Computed values

Within PBEsol, CsCuO2 (space group Cmcm) is found to have a lattice constant a of 5.260 Å, a lattice constant b of 11.99 Å, a lattice constant c of 5.451 Å, a density of 4.415 g/cm³, a mean distance to the nearest neighbour of 2.097 Å and a shortest distance from O to its first shell of neighbours of 1.826 Å. As measured, it has a = 5.22, b = 12.19, c = 5.43 Å (diffraction, on the paper's own axes).
Within PBEsol, Ge (space group Ia-3) is found to have a lattice constant a of 6.949 Å, a density of 5.750 g/cm³, a mean distance to the nearest neighbour of 2.456 Å, a shortest distance from Ge to its first shell of neighbours of 2.456 Å and a longest distance from Ge to its first shell of neighbours of 2.498 Å. As measured, it has a = 6.932 Å and a density of 5846 kg/m³ (δ, cubic, metastable, decompressed from high pressure).
Ca₂MnCr₃O₉ (space group P2₁/m, monoclinic) was studied in PBE+U, where its lattice constant a equals 8.986 Å, its lattice constant b equals 2.995 Å, its lattice constant c equals 12.45 Å and its β of the conventional cell equals 106.0 °.
LaFe₉Ga₄B (space group I4/mcm, tetragonal) was studied in PBE, where its lattice constant a equals 8.423 Å and its lattice constant c equals 11.63 Å.
Within r2SCAN, RbPbI2Br (space group Pmmm) (at 1.5 GPa) is found to have a lattice constant a of 4.363 Å, a lattice constant b of 5.714 Å, a lattice constant c of 8.340 Å, a density of 5.002 g/cm³, a mean distance to the nearest neighbour of 3.230 Å and a shortest distance from Pb to its first shell of neighbours of 2.857 Å.
Sn₂Ge₃Si₃ (space group Cm, monoclinic) (+1% uniaxial strain parallel to [100]) was studied in PBEsol, where its lattice constant a equals 13.63 Å, its lattice constant b equals 4.093 Å, its lattice constant c equals 7.099 Å, its density equals 4.594 g/cm³, its mean distance to the nearest neighbour equals 2.448 Å and its shortest distance from Ge to its first shell of neighbours equals 2.412 Å.
monoclinic GaAlO₃ (space group C2/m, monoclinic) was studied in PBEsol, where its lattice constant a equals 12.11 Å, its lattice constant b equals 3.000 Å, its lattice constant c equals 5.718 Å, its density equals 4.759 g/cm³, its mean distance to the nearest neighbour equals 1.808 Å and its β of the conventional cell equals 103.5 °.
ScNbO4 (space group P-4m2) was studied in PBE, where its lattice constant a equals 3.515 Å, its lattice constant c equals 5.262 Å, its density equals 5.156 g/cm³, its mean distance to the nearest neighbour equals 2.013 Å, its shortest distance from O to its first shell of neighbours equals 1.974 Å and its longest distance from O to its first shell of neighbours equals 2.053 Å.
Within PBE, ZrNbTi₂O₈ (space group C222, orthorhombic) (+1.6% (010) biaxial strain) is found to have a lattice constant a of 5.639 Å, a lattice constant b of 9.812 Å, a lattice constant c of 5.637 Å, a density of 4.343 g/cm³, a mean distance to the nearest neighbour of 2.014 Å and a shortest distance from Zr to its first shell of neighbours of 2.089 Å.
Cs2ClBr (space group P4/mmm) was studied in PBE, where its lattice constant a equals 4.294 Å, its lattice constant c equals 8.602 Å, its density equals 3.991 g/cm³ and its mean distance to the nearest neighbour equals 3.701 Å.
LaZnPO (space group P4/nmm) was studied in PBE, where its lattice constant a equals 4.045 Å, its lattice constant c equals 8.952 Å, its density equals 5.696 g/cm³, its mean distance to the nearest neighbour equals 2.436 Å, its shortest distance from O to its first shell of neighbours equals 2.374 Å and its longest distance from O to its first shell of neighbours equals 2.374 Å. Measurements on it find a = 4.042, c = 8.906 Å (tetragonal, isostructural with LaFePO, 300 K, powder XRD).
Within PBE+D3(BJ), Nb₂WMoSe₈ (space group Imm2, orthorhombic) is found to have a lattice constant a of 3.349 Å, a lattice constant b of 25.26 Å, a lattice constant c of 5.802 Å, a density of 7.427 g/cm³, a mean distance to the nearest neighbour of 2.562 Å and a shortest distance from W to its first shell of neighbours of 2.541 Å.
AlB3N4 (space group Pmm2) (at 1 GPa) was studied in rev-vdW-DF2, where its lattice constant a equals 2.643 Å, its lattice constant b equals 6.220 Å, its lattice constant c equals 4.714 Å, its density equals 2.474 g/cm³, its mean distance to the nearest neighbour equals 1.502 Å and its shortest distance from N to its first shell of neighbours equals 1.367 Å.
Within rVV10, WNbS₂Te₂ (space group P3m1, trigonal) (-3% uniaxial strain parallel to [112̄0]) is found to have a lattice constant a of 3.470 Å, a lattice constant c of 13.42 Å, a density of 7.209 g/cm³, a mean distance to the nearest neighbour of 2.571 Å, a shortest distance from W to its first shell of neighbours of 2.462 Å and a longest distance from W to its first shell of neighbours of 2.778 Å.
Within PBEsol, PdCoOS (space group R3m, rhombohedral) (-2.4% uniaxial strain parallel to [0001]) is found to have a lattice constant a of 3.049 Å, a lattice constant c of 18.61 Å, a density of 7.093 g/cm³, a mean distance to the nearest neighbour of 1.999 Å, a shortest distance from O to its first shell of neighbours of 1.953 Å and a longest distance from O to its first shell of neighbours of 1.995 Å.
Ru2Rh (space group Cmcm) (-1.6% uniaxial strain along [100]) was studied in r2SCAN, where its lattice constant a equals 2.662 Å, its lattice constant b equals 14.15 Å, its lattice constant c equals 4.300 Å, its density equals 12.51 g/cm³, its mean distance to the nearest neighbour equals 2.644 Å and its shortest distance from Rh to its first shell of neighbours equals 2.643 Å.
Within PBE+U, SrMn₂F₈ (space group I422, tetragonal) is found to have a lattice constant a of 5.485 Å and a lattice constant c of 11.46 Å.
TiMoIr3Co3 (space group P-4m2) (-1% biaxial strain in the (001) plane) was studied in PBEsol, where its lattice constant a equals 3.675 Å, its lattice constant c equals 7.470 Å, its density equals 14.77 g/cm³, its mean distance to the nearest neighbour equals 2.590 Å, its shortest distance from Ir to its first shell of neighbours equals 2.582 Å and its longest distance from Ir to its first shell of neighbours equals 2.659 Å.
Ge2Sb4SeTe7 (space group Cm) (-2.4% uniaxial strain along [010]) was studied in r²SCAN+rVV10, where its lattice constant a equals 28.25 Å, its lattice constant b equals 4.114 Å, its lattice constant c equals 7.334 Å, its density equals 6.286 g/cm³, its mean distance to the nearest neighbour equals 2.929 Å and its shortest distance from Te to its first shell of neighbours equals 2.785 Å.
Within PBE, MoAl₂ (space group I4₁/amd, tetragonal) (under an applied pressure of 4 GPa) is found to have a lattice constant a of 3.864 Å, a lattice constant c of 23.87 Å, a density of 5.588 g/cm³ and a mean distance to the nearest neighbour of 2.624 Å.
YSc₆InN₈ (space group C2/m, monoclinic) (+3% (001) biaxial strain) was studied in PBEsol, where its lattice constant a equals 10.49 Å, its lattice constant b equals 4.699 Å, its lattice constant c equals 8.974 Å, its density equals 4.937 g/cm³, its mean distance to the nearest neighbour equals 2.228 Å and its shortest distance from Y to its first shell of neighbours equals 2.274 Å.
Within PBEsol, Bh-ordered CoPt (under an applied pressure of 4 GPa) is found to have a lattice constant a of 2.667 Å, a lattice constant c of 4.179 Å, a density of 16.39 g/cm³, a mean distance to the nearest neighbour of 2.595 Å and a shortest distance from Pt to another atom of 2.595 Å. In the lab, CoPt (P4/mmm) at ambient pressure shows a density of 15.5 g/cm³ (equiatomic permanent-magnet alloy).
Within PBEsol, MgZn₃Te₄ (space group I4̄2m, tetragonal) (+1.6% uniaxial strain parallel to [110]) is found to have a lattice constant a of 6.215 Å, a lattice constant c of 12.20 Å, a density of 5.153 g/cm³, a mean distance to the nearest neighbour of 2.651 Å, a shortest distance from Te to its first shell of neighbours of 2.628 Å and a longest distance from Te to its first shell of neighbours of 2.779 Å.
Within PBE, GeCo (space group Pm-3m) (spins ferromagnetic) is found to have a lattice constant a of 2.932 Å, a density of 8.669 g/cm³ and a mean distance to the nearest neighbour of 2.539 Å. Experiment gives GeCo (Ni3Sn4 type, C2/m) a density of 8.24 g/cm³ (pycnometric).